Calculations on ordered In0.875Ga0.125Se0.625S0.375 (P3m1) (P = 1.5 GPa) with HLE17 yield a theoretical minimum vertical band gap of 0.859 eV.

With PET-OMAD-S (machine-learned potential), we obtain for Zr2MoGa2 (P4/mbm) an average volume per atom of 17.6 Å³ per atom.

Calculations on Ti4NO (I4_1md) with r2SCAN meta-GGA yield a formation enthalpy of -1.72 eV/atom.

Calculations on BaAu2Si (P6_3/mmc) with PET-OMAD-S (machine-learned potential) yield a min. optical phonon freq. at Γ (imag. as negative) of 32.53 cm-1.

With OFR2, we obtain for UCo2 (Fd-3m) a density of states N(E) averaged over approximately E_F ± 0.2 eV of 1.850 states/eV per atom and a largest single-site spin moment (m_max) of 0.000 Bohr magnetons.

Calculations on Ta3Co2Cu (P4/mmm) with HSE06 hybrid DFT yield a density of states N(E) averaged over approximately E_F ± 0.2 eV of 0.657 states/eV per atom.

Calculations on SbInF6 (R-3) (-1.5% biaxial strain parallel to (0001)) with DFT (PBEsol) yield a theoretical minimum vertical band gap of 3.356 eV.

In the lab, PbF4 (I4/mmm) shows a formation enthalpy of -225.1 kcal/mol (single crystal, 298 K). With r2SCAN meta-GGA, we obtain for lead tetrafluoride (PbF4) (C2/c) (remark: doubtful: it includes the strain energy of another functional's geometry) a formation enthalpy of -2.05 eV/atom.

Calculations on ordered Hg0.5Zn0.5S0.75Te0.25 (R3m) (+1% biaxial strain parallel to (11-20)) with r2SCAN meta-GGA yield an average volume per atom of 25.0 Å³ per atom.

Calculations on HfTi2Cr2N5 (R3m) (ordered R3m structure with 30% unlike-atom pairs) with DFT (PBEsol) (remark: not the ground state) yield an average volume per atom of 9.4 Å³ per atom.

Calculations on BaSr2Sc2O6 (I4/mmm) with DFT (PBEsol) yield a harmonic mean of the directional hole effective masses of 1.318 m_0.

With SevenNet-0+D3(BJ) (machine-learned potential), we obtain for GaLuO3 (P2/m) a min. optical phonon freq. at Γ (imag. as negative) of -106.5 cm-1.

Calculations on Sr3Ta2TiO9 (P-3m1) (-0.8% uniaxial deformation along [11-20]) with mBEEF yield an average volume per atom of 12.8 Å³ per atom.

With HSE12s, we obtain for NbPd2Al (P4/mmm) a density of states N(E) averaged over approximately E_F ± 0.2 eV of 0.450 states/eV per atom and an average Fermi velocity of 7.022 10⁵ m/s.

Calculations on CoSn2 (I4/mcm) (+1% uniaxial strain along [100]) with DFT-LDA yield a density of states N(E) averaged over approximately E_F ± 0.2 eV of 0.531 states/eV per atom.

In the lab, TiO2 (P42/mnm) shows a volume of 10.41 Å³/atom (diffraction). Calculations on titanium dioxide(B) (C2/m) with DFT (PBEsol) yield an average volume per atom of 11.8 Å³ per atom.

With DFT (PBEsol), we obtain for Mn3Pt5 (P2/m) (-1% biaxial strain parallel to (001)) a net spin moment of 0.00 Bohr magnetons per atom.

Calculations on ordered KTa0.25Nb0.75N2 (P-4) with SevenNet-l3i5 (machine-learned potential) yield an average volume per atom of 19.1 Å³ per atom.

Calculations on TiCuAgF8 (P3m1) (at 12 GPa) with r2SCAN meta-GGA (remark: doubtful) yield a density of states N(E) averaged over approximately E_F ± 0.4 eV of 0.106 states/eV per atom and a largest single-site spin moment (m_max) of 0.825 Bohr magnetons.

With DFT (PBEsol), we obtain for Fe7AlN2 (P4/mmm) (on the lattice of Fe7InN2) a net spin moment of 1.18 Bohr magnetons per atom.

Calculations on hcp ruthenium with r2SCAN+rVV10 yield a density of states N(E) averaged over approximately E_F ± 0.2 eV of 0.776 states/eV per atom and an average Fermi velocity of 6.742 10⁵ m/s.

Calculations on Sc4TiSe3 (Cmmm) with r2SCAN meta-GGA (remark: not the ground state) yield a mass per unit volume of 4.535 g/cm^3, a mean nearest-neighbour (NN) spacing of 2.738 angstrom, an a of 8.327 angstrom, a lattice constant b of 11.09 angstrom, a cell parameter along the c axis of 3.684 angstrom and a ⟨d⟩ from the Ti site to its 6 NNs of 2.817 angstrom.

Calculations on TiSn2S6 (P-31m) with DFT-LDA (remark: doubtful: it includes the strain energy of another functional's geometry) yield a formation enthalpy of -0.74 eV/atom.

Calculations on CoRhPtNi (Pmmm) with DFT (PBEsol) yield a net spin moment of 0.94 Bohr magnetons per atom.

With PET-MAD-S 1.6 (machine-learned potential), we obtain for BeHgGe2P4 (Ama2) a bulk modulus K of 76 GPa.

With PBEsol+DMFT, we obtain for MoRuIrO6 (P3m1) (-3.6% biaxial strain parallel to (0001)) a highest long-lived on-site d-electron moment in the paramagnetic (PM) phase of 1.658 Bohr magnetons and a highest instantaneous on-site magnetic moment of the d electrons of 2.103 Bohr magnetons.

Calculations on Pd5Au (P4/mmm) with r2SCAN meta-GGA yield a density of states N(E) averaged over approximately E_F ± 0.2 eV of 1.629 states/eV per atom, a Voigt–Reuss–Hill shear modulus of 39.83 GPa, a VRH Young's modulus of 111.3 GPa, an elastic tensor component C11 of 249.2 GPa, an elastic tensor component C12 of 122.9 GPa and an elastic tensor component C13 of 168.4 GPa.

Calculations on AgTlSiSe4 (I-4) with PET-OMAD-S (machine-learned potential) yield a formation enthalpy of -0.28 eV/atom.

Calculations on Fe2CoMn3 (P2/m) (P = 4 GPa) with DFT (PBEsol) yield a maximum first-shell bond length around manganese of 2.434 angstrom and a ΔV/V_0 of -1.401 %.

Measurements on unstrained La2Sn2O7 (pyrochlore, Fd-3m) find a band gap of 4.3 eV. With HSE06 hybrid DFT, we obtain for lanthanum stannate pyrochlore ([001], [110] shear strain component = +0.75%) a theoretical minimum vertical band gap of 4.483 eV, a strain energy of 0.205 meV per atom and a σ_shear of 0.671 GPa.

Experiment gives Mg2Si (Fm-3m) a volume of 21.34 Å³/atom (diffraction). With r2SCAN meta-GGA, we obtain for antifluorite magnesium silicide an average volume per atom of 21.1 Å³ per atom.

With HSE06 hybrid DFT, we obtain for Sc2InAgSe4 (P2/m) (remark: doubtful: the gap is so narrow that the bands may be inverted) an electron band mass of 0.63 m_0.